Computed values

With r²SCAN+rVV10, we obtain for Ni in Fm-3m a volume of 10.4 Å³/atom. As measured, it has a volume of 10.94 Å³/atom (diffraction).
Calculations on hexagonal ZnPbTi4N2 in P-6m2, hexagonal ((0001) in-plane biaxial strain of +1.6%) with hybrid DFT (HSE06) yield a volume of 14.3 Å³/atom.
Calculations on ZrNbMo2Cr4C4 in I4mm with r²SCAN+SOC yield a volume of 11.5 Å³/atom.
Calculations on monoclinic Lu6Te2S in C2/m, monoclinic with DFT (PBEsol) yield a volume of 26.5 Å³/atom.